Computed values

PbSr2H8 [C2/m] by PBEsol -> m_h* (harmonic average over directions) 1.698 m_0
FeCuBr2I2 [P1] by r²SCAN -> B_0 9 GPa
GaIn4AsBi4 [R3m], on the lattice of GaIn4AsSb4 by rMS-RPBEl -> calculated E_g 0.0 eV
W2InCuS8 [C2/c] by PET-MAD-S 1.6 (machine-learned potential) (remark: without LO-TO splitting) -> highest optical phonon frequency at Γ 469 1/cm
MgAg2I4 [Cmmm] by rMGGAC (remark: doubtful) -> m_h* (harmonic average over directions) 0.437 m_0
Mg4CoSTe4 [I-4] by mBEEF -> maximum local spin moment 2.387 μ_B
Bi2HgO4 [C2/m] by PBEsol+D3(BJ) (remark: doubtful: it includes the strain energy of another functional's geometry) -> formation energy from the elements -1.0 eV per atom
In2Si2O7 [C2/m], -3% biaxial strain in the (010) plane by PBEsol -> calculated direct band gap 2.860 eV
Ti6O [P-31c] by SevenNet-0 (machine-learned potential) -> V/N 15 Å³ per atom; vs experiment: volume = 15.49 Å³/atom (diffraction)
GeSe2 [P4_12_12], strained +4.5% in shear between [100] and [001] by SCAN -> strong-absorption onset (α = 10 μm⁻¹) 2.068 eV, reflectance at 589 nm 34.77 %, refractive index at 589 nm 3.779, optical constant k at λ = 589 nm 0.579, refractive index at 193 nm 1.944, optical constant k at λ = 193 nm 1.832; vs experiment: unstrained GeSe2 (phase not stated): refractive index = 2.65 (at 589 nm, least principal value)
Mn5B2Ga [I4/mcm] by PBEsol -> formation energy from the elements -0.3 eV per atom
PbSn2Si5 [Cmm2] by LDA -> formation energy from the elements 0.2 eV per atom